| compound | space group | system | observed | method | remark | result |
|---|---|---|---|---|---|---|
| Lu-Pd-Ag compound Lu2PdAg | No. 123 | - | - | MACE-MPA-0 (machine-learned potential) | - | Voigt–Reuss–Hill shear modulus 29.79 GPa; isotropic Young's modulus in the Voigt–Reuss–Hill (VRH) scheme 79.35 GPa; stiffness matrix element C11 123.5 GPa; stiffness matrix element C12 64.83 GPa; stiffness matrix element C13 59.27 GPa; stiffness matrix element C33 100.0 GPa |
| Sr-Au-Zn compound SrAu2Zn2 | No. 139 | - | - | TPSS | - | theoretical bandgap 0.00 eV |
| Rb2Ag2ThO4 | C2/m | - | - | PBEsol | - | static relative permittivity 10.5 |
| cobalt gallium germanide (CoGaGe) | No. 216 | - | - | PBEsol | without LO-TO splitting | top zone-centre optical mode 228 1/cm |
| Pb4O2F2IBr | Cmm2 | - | - | MS1 | - | average electron effective mass 0.34 m0 |
| Tl2SeSO5 | No. 1 | - | - | PBEsol | without LO-TO splitting | top zone-centre optical mode 1056 1/cm |
| PdPtSi | F-43m | - | - | r²SCAN+SOC | - | electronic density of states near the Fermi level (within about 0.2 eV) 0.447 states/eV per atom |
| silicon | No. 12 | at 1 GPa | Si (Fd-3m) at ambient pressure: volume = 20.02 Å³/atom (298 K, diffraction) | PET-OMat-S (machine-learned potential) | - | average volume per atom 21.0 Å³ per atom |
| MgAg2SiS4 | No. 121 | - | - | PET-OMat-S+D3(BJ) (machine-learned potential) | - | incompressibility 65 GPa |
| Pd-Au-In compound Pd4AuIn | No. 12 | at 3 GPa | - | r²SCAN+SOC | - | electronic density of states near the Fermi level (within about 0.2 eV) 0.410 states/eV per atom |
| Fe-Pd-Cu-Pt compound Fe2Pd4CuPt | No. 65 | - | - | vdW-DF-cx | doubtful: it includes the strain energy of another functional's geometry | formation energy from the elements -0.09 eV atom⁻¹ |
| Co-Ti-Fe compound Co4Ti3Fe | No. 229 | - | - | HSE06 | - | theoretical bandgap 0.00 eV |